Calculated properties

| Crystal | Symmetry | System | Theory | Remark | Result | measured |
|---|---|---|---|---|---|---|
| MoRu3 | P-6m2 | isolated As impurity | r²SCAN | - | ΔH_sol(As) -0.41 eV; dissolution energy of arsenic at saturation 0.30 eV; As solute misfit volume ΔV -0.9 Å3 | - |
| MnAl3 | P-6m2 | - | r²SCAN | - | magnetic moment per atom 0.1 Bohr magnetons per atom | - |
| (0001) CuFe8Ga7Te8O48 surface | P312 | - | r²SCAN | may be polar | specific surface energy 1.9 J/m2 | - |
| CoNi7Si8 | P-1 | dilute P solute | PBEsol | - | E_sol(P_Si) -0.47 eV; heat of solution of phosphorus on the silicon sublattice at the solubility limit 0.06 eV; volume change per P atom substituting for Si -0.6 Å3 | - |
| In6S7 (hexaindium heptasulfide) | P21/m | - | DD-r²SCANH with spin-orbit coupling | - | DD-r2SCANH minimum direct gap minus fundamental gap 0.00 eV | - |
| AlGeTe3 | P-31m | (0001) surface | HSE06, as a correction to r²SCAN+rVV10 | - | E_vac − E_VBM (HSE06) 5.70 eV; electron affinity (EA) from the HSE06 hybrid functional 4.04 eV | - |
| Mg4Ti5OsO16 | P1 | - | r²SCAN | - | average volume per atom 11 Å³ per atom | - |
| In6WO12 | R-3 | - | HSE06 | - | calculated Eg^dir 3.77 eV; calculated Eg^SOC 3.76 eV | - |
| CuPtPSe2 | Cmc21 | - | r²SCAN | - | average volume per atom 19 Å³ per atom | - |
| (110) AgZn2InPo4 surface | I-42m | - | r²SCAN | on the ZnPo side of (110), C next to Zn, H to Po and Zn | r2SCAN CH4* dissociation barrier 2.09 eV; CH4 dissociation barrier starting from the gas-phase molecule at the r2SCAN level 2.014 eV; ETS for CH4 dissociation in r2SCAN 2.01 eV | - |
| Zr48Si15As | P1 | - | r²SCAN | - | shear modulus μ 60 GPa; modulus of elasticity in tension 153 GPa | - |
| full-Heusler Ni2ZrGa | - | - | LDA | - | average volume per atom 13 Å³ per atom | volume = 14.21 Å³/atom (diffraction) |
| Nb18VGa11 | C2 | - | PBEsol | - | magnetic moment per atom 0.0 Bohr magnetons per atom | - |
| Hf2VFeAl2 | Amm2 | (100) surface | r²SCAN | - | r2SCAN-calculated hydrogen adsorption energy ΔE_H -0.77 eV; r2SCAN-calculated sulfur adsorption energy ΔE_S -3.01 eV; r²SCAN adsorption energy difference ΔE_H* − ΔE_S* 2.24 eV | - |
| Ni7BeSi16 | Fm-3m | - | r²SCAN | - | average volume per atom 13 Å³ per atom | - |
| 2H-TaTe2 | P63/mmc | (0001) surface | rev-vdW-DF2 | - | electron work function 5.2 eV | - |
| Sc3Ge4 | Cmcm | - | r²SCAN | - | average volume per atom 19 Å³ per atom | - |
| BaV2O6 (barium metavanadate) | C222 | - | DD-RSH-CAM with spin-orbit coupling | - | calculated band gap 6.2 eV | - |
| Sm2FeIr3 | R-3m | - | r²SCAN | - | average volume per atom 18 Å³ per atom | - |
| Ti2InN | P63/mmc | - | r²SCAN | - | average volume per atom 14 Å³ per atom | - |
| Y15IrSi16 | Cmm2 | - | r²SCAN | - | magnetic moment per atom 0.0 Bohr magnetons per atom | - |
| (212) ZrZnGa2 surface | P4/mmm | - | r²SCAN | - | electron work function 4.1 eV | - |
| Ta18PtGe11 | C2 | - | r²SCAN | - | average volume per atom 17 Å³ per atom | - |
| (010) ScTi4N5 surface | Immm | - | RPBE | - | CO adsorption energy (RPBE) -0.33 eV | - |